DFT results

compound  symmetry  system  method  result  experimental value
tetragonal Ag2 F1 Li2 P1  P4mm  at a pressure of 10 GPa  DFT-r2SCAN  V/N 13.0 Å³/atom  -
trigonal ordered Sn0.5Ge0.5S0.5Se1.5  P3m1  biaxially strained by -0.8% in the (0001) plane  HSE06@PBE  calculated smallest valence-to-conduction band gap at the same k-point 1.103 eV  -
rhombohedral Nb6 P7 Ta1  R-3m  -  PET-MAD-S 1.6 (machine-learned potential)  ΔH_f -0.66 eV per atom  -
WZ InP  -  uniaxial [0001] strain of +4.5%  PBE0  calculated smallest valence-to-conduction band gap at the same k-point 1.556 eV  InP (P63mc): band gap 1.42 eV (nanostructure, 300 K, photoluminescence)